Calculated properties

At the r²SCAN level, Tl2ZnSiP4 (I-42m) shows a volume of 22.8 Å3/atom. According to r²SCAN, CrN2 (P-6m2) has a volume of 7.8 Å3/atom. At the r²SCAN level, Mn4AsTe3 (P-43m) shows a volume of 29.2 Å3/atom. At the r2SCAN+rVV10 level, ZnB2Se4 (I-4) shows a volume of 18.5 Å3/atom. According to r²SCAN, MoTi3 (Fm-3m) has a volume of 16.5 Å3/atom. At the r²SCAN level, ordered PbTe0.2S0.8 (I4/m) shows a volume of 28.4 Å3/atom. At the r²SCAN level, SrCN2 (Pnnm) shows a volume of 16.8 Å3/atom. Experiment gives SrCN2 (R-3m) a volume of 17.12 Å³/atom (293 K, diffraction). According to HSE, Ca3Hf2O7 (Cmc21) has a volume of 13.3 Å3/atom. At the r²SCAN level, Ge4SiO4TeSe5 (C2) shows a volume of 29.1 Å3/atom. At the r²SCAN level, CdGaSbTe (R3m) shows a volume of 31.9 Å3/atom. According to r2SCAN+rVV10, V6SiAs (Pm-3) has a volume of 12.8 Å3/atom. At the r2SCAN+rVV10 level, CdI2O6 (P21) shows a volume of 14.9 Å3/atom. In experiments on CdI2O6 (P212121), the volume is 15.86 Å³/atom (diffraction). At the r2SCAN+U level, pyroxmangite (MnSiO3) (P-1) shows a volume of 11.6 Å3/atom. In experiments on it, the volume is 11.60 Å³/atom (diffraction). At the r²SCAN level, Th2YN (P63/mmc) shows a volume of 26.6 Å3/atom. According to r2SCAN+rVV10, Al2SbTe (P-3m1) has a volume of 30.5 Å3/atom. According to r²SCAN, NbLi5O5 (C2/m) has a volume of 9.7 Å3/atom.